DFT results

compound  space group  system  functional  result  measured
C12A7 (Ca$_{12}$Al$_{14}$O$_{33}$)  I-4  -  BLYP  lattice constant a 12.186 Å; lattice constant c 12.077 Å  -
manganese metasilicate clinopyroxene  -  -  PBEsol, at 300 K with vibrations, on the crystal relaxed again in that  volume 11.7 Å³ per atom  volume 11.39 Å³/atom (diffraction)
antifluorite magnesium stannide  Fm-3m  -  r2SCAN  elastic constant C33 88.5 GPa; elastic constant C44 40.0 GPa; elastic constant C66 40.0 GPa  C44 36.6 GPa
cesium yttrium zinc selenide (CsYZnSe$_{3}$)  Cmcm  -  HSE06  energy of formation -1.62 eV per atom  -
Cs$_{2}$ZnGe$_{3}$Se$_{8}$  P2$_{1}$2$_{1}$2$_{1}$  -  r2SCAN+D4  lattice constant a 7.604 Å; lattice constant b 12.717 Å; lattice constant c 17.727 Å  a = 7.576, b = 12.619, c = 17.654 Å (293 K, diffraction, on the paper's own axes)
barium thorium selenide (Ba$_{3}$ThSe$_{7}$)  Imm2  using the r2SCAN-rVV10 relaxed structure  G0W0@PBE  calculated band gap 2.15 eV  -
spinel tricobalt tetrasulfide  -  -  r2SCAN  volume 15.1 Å³ per atom  volume 14.91 Å³/atom (diffraction)
LiV3O8  P21/m  -  r2SCAN+D4  highest phonon at Γ with LO-TO splitting 1069 cm⁻¹  -
rubidium carbonate (Rb$_{2}$CO$_{3}$)  P2$_{1}$/c  -  optB86b-vdW  calculated band gap 3.75 eV  -
calcium fluoride phosphate (Ca$_{5}$(PO$_{4}$)$_{3}$F)  P6$_{3}$/m  -  RPBE, Reuss's bound, as under hydrostatic pressure  bulk modulus 65 GPa  bulk modulus 94 GPa (fluorapatite, mineral, ultrasonic)
KBOC (K$_{3}$B$_{6}$O$_{10}$Cl)  R3m  -  rev-vdW-DF2  volume 13.0 Å³ per atom  volume 12.91 Å³/atom (293 K, diffraction)
Ba$_{2}$InSbSe$_{5}$  Cmc2$_{1}$  -  RPBE  energy of formation -1.14 eV per atom  -
β-lithium gallate  -  -  BEEF-vdW  lattice constant a 5.477 Å; lattice constant b 6.441 Å; lattice constant c 5.108 Å  a = 5.406, c = 5.013 Å (on the paper's own axes)
intermetallic Pt$_{2}$Al$_{3}$  P-3m1  -  r2SCAN-L  energy of formation -0.99 eV per atom  formation enthalpy -475 kJ/mol, or -0.9846 eV/atom (quoted from the de Boer and Pretorius compilations)
zincblende gallium arsenide  -  -  rVV10  TO phonon at Γ 247 cm⁻¹  zone-centre TO phonon 269 cm⁻¹ (zincblende, 300 K, high-resistivity, oscillator fit to infrared data)
chalcostibite CuSbS2  Pnma  on the r2SCAN+rVV10 structure  DD-r2SCANH with spin-orbit coupling  calculated band gap 1.45 eV  band gap 1.5 eV (direct, p-type)